First-principles data

1. Rb2MnBr2Cl2 in Cmm2, 2 + 2 superlattice: DFT-PBEsol (remark: not the ground state) max. atomic spin moment m_s 4.416 Bohr magnetons, magneto-crystalline anisotropy energy per atom (positive values indicate an easy axis) -0.012 meV atom⁻¹, K_u -0.062 MJ/m³, M_orb for the most magnetic atomic species 0.005 Bohr magnetons, Hill shear modulus 8.49 GPa, Young's modulus E in the Hill approximation 22.30 GPa
2. Ce2Se2BrCl in P-4m2, 1 + 1 superlattice: WC max. atomic spin moment m_s 0.946 Bohr magnetons
3. MnCuNaSe₂ in #156: DFT (r2SCAN) max. atomic spin moment m_s 4.339 Bohr magnetons
4. KGdSe2 in R-3m: TPSSh max. atomic spin moment m_s 6.755 Bohr magnetons
5. AuAgTi₂ in #25, 3/3 superlattice: DFT (LDA) (remark: doubtful: the result may owe much to the strain of another method's geometry) max. atomic spin moment m_s 0.645 Bohr magnetons
6. VMoMnGe in F-43m: DFT-PBEsol (remark: not the ground state; doubtful) max. atomic spin moment m_s 0.926 Bohr magnetons
7. ε-Fe₃N: hybrid DFT (HSE06) max. atomic spin moment m_s 3.010 Bohr magnetons [expt.: ordered moment 2.2 μB (powder, for Fe, 4.2 K, time-of-flight neutron diffraction)]
8. FeAlAg₂Cl₆I₂ in #1, 2/2 superlattice: hybrid DFT (HSE06) max. atomic spin moment m_s 3.965 Bohr magnetons
9. Eu₂HFCl₂ in #11, 2/2 superlattice: DFT-PBEsol max. atomic spin moment m_s 6.658 Bohr magnetons
10. MnCaO₂ in #123, 1/1 superlattice: DFT-PBEsol (remark: not the ground state) max. atomic spin moment m_s 4.432 Bohr magnetons
11. VZn₂Se₂S₂ in #81, 2/2 superlattice: hybrid DFT (HSE06) max. atomic spin moment m_s 1.195 Bohr magnetons
12. SmInSe2 in R-3m: hybrid DFT (HSE06) max. atomic spin moment m_s 5.452 Bohr magnetons